DFT results

Formula	Space group	Case	Functional	Remark	Volume [Å³ per atom]	lab value
YMnF6	Fm-3m	-	PBEsol	-	17	-
Zn3SSeTe	Cm	-	PBEsol	-	23	-
Mg2Sr	Fd-3m	-	HSE06	-	32	Mg2Sr (P63/mmc): volume 31.40 Å³/atom (diffraction)
Mg6Ga3Si2Ge	C2	-2.4% (001) biaxial strain	PET-OMAD-S (machine-learned potential)	-	19	-
Zr3TiSe8	Cm	-	r2SCAN	-	23	-
Ga5P3Sb2	R3m	+1% (11-20) biaxial strain	HSE06	-	24	-
HfNi2Si2	I4/mmm	-	optB88-vdW	-	14	-
Zn2Hg3Te5	I-4m2	-	r2SCAN	-	33	-
Pb3S2I2	C2/m	-	HSE06	-	36	-
MgCd3Ge8	R-3m	-	PBEsol	-	22	-
ZrMoS4	Pm	+3% (001) biaxial strain	GFN1-xTB (tight binding)	doubtful: it relaxed to a cell whose proportions differ from the given one's by over 8%	20	-
Cu2VTeS3	Cm	+0.75% biaxial strain in the (001) plane	rVV10	-	23	-
BaBi2S3O3	Cm	-	PBEsol	-	21	-
Na3HF2	P-3m1	-	r2SCAN	-	13	-
Na2Ga2O2SSe	Pm	+1% (001) biaxial strain	r2SCAN	-	19	-
Ti3NbCN3	Pmm2	-	PBEsol	-	10	-
CuAu2InSb2	P-4m2	-	PBEsol	-	22	-
V3WSi2	Fmm2	-	PET-OMAD-S (machine-learned potential)	-	13	-
Nb2GaC MAX phase	P63/mmc	-	HSE12	-	14	-
Nb8Al	Fmmm	-	r2SCAN	-	18	-
In7PAs6	R3m	[11-20] axis strained uniaxially by +1%	r2SCAN	-	28	-
AlB2-type TiB2	P6/mmm	-	WC	-	8	volume 8.55 Å³/atom (diffraction)
Sr2Ag	Pnnm	at 4 gigapascals	r2SCAN	-	37	-
Ti5VAl2C4	P3m1	-	SevenNet-l3i5 (machine-learned potential)	-	12	-